Task: estimate the MACE-MPA-0 (machine-learned potential) result for an ultrathin sheet of ordered SnSe0.75S0.25Te.
Answer: formation energy -0.23 eV per atom

Task: estimate the HSE06 hybrid DFT result for the Y2Sc2InN5(100) surface (#12) (9.6 Å film).
Answer: electron affinity 2.96 eV

Task: estimate the DFT (PBE) result for the (110) surface of KRbAu2 (Fm-3m) (8.7 Å film).
Answer: surface energy 0.16 J/m²

Task: estimate the r2SCAN meta-GGA result for the NaCl-type YS(001) surface (10.9 Å film).
Answer: density of states within about 0.2 eV of the Fermi level 0.486 states/eV per atom

Task: estimate the DFT (PBE) result for the (11-20) surface of MgPb (R-3m) (8.9 Å film).
Answer: surface energy 0.50 J/m²

Q: What does r2SCAN+D3(BJ) give for a Zr substitutional on Bi (Zr(Bi)) in CuBiSCl2 (#63) (16.7% Zr)?
A: The net spin moment of the cell is 1 μB and the largest spin moment on one atom is 0.630 μB.

Q: What does DFT (PBE) give for a neutral Mo vacancy (site 1 of 3) in WMo3S6Se2 (P3m1) (36-atom cell, from the pure elements) (remark: doubtful: it includes the strain energy of another functional's geometry)?
A: The formation energy is 6.64 eV.

Task: estimate the DFT (PBEsol) result for the In2GaP2As(010) surface (#44) (6.1 Å film).
Answer: mean distance to the nearest neighbour 2.451 Å, distance between the film's outermost nuclei 4.358 Å and shortest distance between two atoms 2.394 Å

Task: estimate the DFT-LDA result for the Sc2AlN3(001) surface (#139) (19.5 Å film) (remark: doubtful: it includes the strain energy of another functional's geometry).
Answer: surface energy 1.23 J/m²

Task: estimate the r2SCAN+D4 result for the ordered In0.5Ga0.5As(11-20) surface (#156) (10.5 Å film).
Answer: ionization potential 5.23 eV

Task: estimate the DFT (PBEsol) result for the D03 Fe3Ni(110) surface (7.9 Å film).
Answer: density of states within about 0.2 eV of the Fermi level 1.093 states/eV per atom, spin polarisation near the Fermi level -57.94 % and largest spin moment on one atom 2.809 μB

Task: estimate the PBE+D3(BJ) result for Na2ClF (#123) (remark: doubtful: it includes the strain energy of another functional's geometry).
Answer: formation energy -2.25 eV per atom

Q: What does PBEsol+D3 give for Cd2HgTe3 (#6)?
A: The formation energy is -0.20 eV per atom.

Task: estimate the DFT (PBE) result for the ordered Sc0.5In0.5N(110) surface (#123) (11.4 Å film).
Answer: ionization potential 3.76 eV

Task: estimate the r2SCAN meta-GGA result for ordered Cs0.5K0.5NbO3 (#123).
Answer: calculated band gap 1.80 eV

Task: estimate the DFT (PBEsol) result for a neutral As vacancy defect (Vac(As)) (next to 3 Al and 1 Ga) in CuPt-ordered Ga0.5Al0.5As (#160) (64-atom cell, from the pure elements) (remark: doubtful: it includes the strain energy of another functional's geometry).
Answer: formation energy 3.85 eV

Task: estimate the SevenNet-l3i5+D3(BJ) (machine-learned potential) result for Na4Li2CdBr8 (#139) (remark: doubtful: the cell and its end members may not have kept one structure).
Answer: energy of mixing from Na6CdBr8 and Li6CdBr8 in the Fm-3m structure 17.54 meV/atom

Task: estimate the DFT-LDA result for neutral O in an interstitial position (O(i)) in tetragonal ZnF2 (24-atom cell).
Answer: calculated widest gap near the Fermi level 3.084 eV and calculated gap between filled and empty levels 3.084 eV
As measured, undoped ZnF2 (P42/mnm) has a band gap of 7.0 eV.

Q: What does DFT (PBEsol) give for the (010) surface of TiGeSi (Fdd2) (4.3 Å film)?
A: The mean distance to the nearest neighbour is 2.487 Å, the distance between the film's outermost nuclei is 2.683 Å and the shortest distance between two atoms is 2.466 Å.

Task: estimate the r2SCAN meta-GGA result for the MgGeP2(010) surface (#33) (16.3 Å film).
Answer: mean distance to the nearest neighbour 2.350 Å, distance between the film's outermost nuclei 14.95 Å and shortest distance between two atoms 2.184 Å

Task: estimate the vdW-DF-cx result for the (11-20) surface of Ga3Al2As4Sb (R3m) (8.2 Å film).
Answer: ionization potential 4.93 eV

Q: What does PBE+D3(BJ) give for Sc substituting for Zr (site 1 of 2) in Hf3Zr2S5Te5 (P3m1) (16.7% Sc)?
A: The density of states within about 0.4 eV of the Fermi level is 0.249 states/eV per atom.

Task: estimate the DFT (PBE) result for the ordered CuGa0.5Al0.5O2(11-20) surface (#164) (5.8 Å film).
Answer: calculated band gap 0.92 eV
In experiments on bulk CuGa0.5Al0.5O2 (alloy, R-3m), the band gap is 2.84 eV (optical absorption).

Q: What does DFT (PBEsol) give for ordered In0.5Al0.5N (#166)?
A: The formation energy is -0.64 eV per atom.